Computed values

Calculations on tetragonal Fe1 Ga3 in P4₂/mnm with r2SCAN+rVV10 yield a longitudinal velocity of sound of 5.60 km s⁻¹, a transverse sound speed c_T of 3.28 km s⁻¹ and a Debye temperature of 433 K. When Fe1 Ga3 (P42/mnm) is measured, the Debye temperature is 382 K (single crystal, calorimetric, T^3 term of heat capacity below 3 K).

Calculations on LaIn3 in Pm-3m with optB86b-vdW yield a longitudinal velocity of sound of 3.54 km s⁻¹, a transverse sound speed c_T of 1.97 km s⁻¹ and a Debye temperature of 219 K. In the lab, it shows a Debye temperature of 170 K (AuCu3 type, calorimetric, specific heat).

With rev-vdW-DF2, we obtain for Sr in Fm-3m a longitudinal velocity of sound of 2.82 km s⁻¹, a transverse sound speed c_T of 1.61 km s⁻¹ and a Debye temperature of 131 K. Measurements on it find a longitudinal speed of sound of 2780 m/s (α (Cu type, fcc)), a transverse speed of sound of 1.45 km/s and a Debye temperature of 147 K (compiled low-temperature limit).

Calculations on CsCl-type TlBr in Pm-3m with rev-vdW-DF2 yield a longitudinal velocity of sound of 2.27 km s⁻¹, a transverse sound speed c_T of 1.20 km s⁻¹ and a Debye temperature of 126 K. In experiments on it, the longitudinal speed of sound is 2.133 km/s (CsCl type, single crystal, 293 K, Hill average of single-crystal constants, ultrasonic pulse), the transverse speed of sound is 1.096 km/s (CsCl type, single crystal, 298 K, Hill average of single-crystal constants, ultrasonic pulse) and the Debye temperature is 116 K (cubic, single crystal).